VMn2Sn (Fm-3m) / DFT-PBEsol (remark: doubtful) / theoretical density 8.854 g cm⁻³ / avg. NN distance r_NN 2.573 Å / a 5.941 Å / ⟨d⟩ from the Mn site to its 8 NNs 2.573 Å
Co2PtNi intermetallic (Pmmm) / DFT-PBE / density of states N(E) averaged over approximately E_F ± 0.2 eV 1.067 states/eV per atom / mean magnitude of the group velocity on the Fermi surface 3.001 10⁵ m/s / spin polarization near E_F -70.17 % / max. atomic spin moment m_s 1.767 μB
GeSiN2O (Cc), +3% equibiaxial strain in (010) / DFT-PBEsol / directionally averaged hole effective mass (harmonic mean) 3.175 m₀ / direction-averaged in-plane stress σ_ip (positive for tension) 8.015 GPa
ordered PbSe0.25S0.75 (Pm-3m), -1.2% equibiaxial strain in (001) / DFT-PBE / volume per atom 27.3 Å³/atom
CdHgZnS3 (cadmium mercury zinc sulfide) (P3m1) / Stillinger-Weber (force field) / elastic stiffness c44 29.32 GPa / Poisson's ratio (Voigt–Reuss–Hill average) 0.311 / longitudinal acoustic velocity (polycrystalline average) 4.650 km s⁻¹ / transverse elastic wave velocity in the polycrystal 2.437 km s⁻¹ / θ_D from the mean sound velocity 284.9 K
In2GaAlO6 (Cm), -1% uniaxial strain along [010] / MACE-MPA-0+D3(BJ) (machine-learned potential) / volume per atom 11.7 Å³/atom
Mg5ZnO6 (magnesium zinc oxide) (C2/m), -0.75% equibiaxial strain in (010) / rigid-ion Morse (force field) / energy difference ΔE with respect to the unstrained lattice 1.146 meV atom⁻¹ / direction-averaged in-plane stress σ_ip (positive for tension) -2.644 GPa
CdPbSSe (P3m1), under uniaxial strain of +0.5% in the [11-20] direction / DFT-r2SCAN / volume per atom 25.1 Å³/atom
rock-salt SrSe (Fm-3m) / rSCAN / volume per atom 30.8 Å³/atom [measured: volume 30.23 Å³/atom (diffraction)]
Al2CdSe2Te2 (P1) / DFT-PBEsol / directionally averaged hole effective mass (harmonic mean) 0.283 m₀ / energy relative to the C2 ordering with 67% unlike pairs 37.85 meV atom⁻¹
SnCd3S2Te2 (P4/mmm), at 0.5 gigapascals / DFT-PBEsol / density of states N(E) averaged over approximately E_F ± 0.2 eV 0.187 states/eV per atom
ThCu2Sn2 intermetallic (P4/nmm), -1% equibiaxial strain in (001) / r²SCAN+SOC / calculated energy band gap 0.00 eV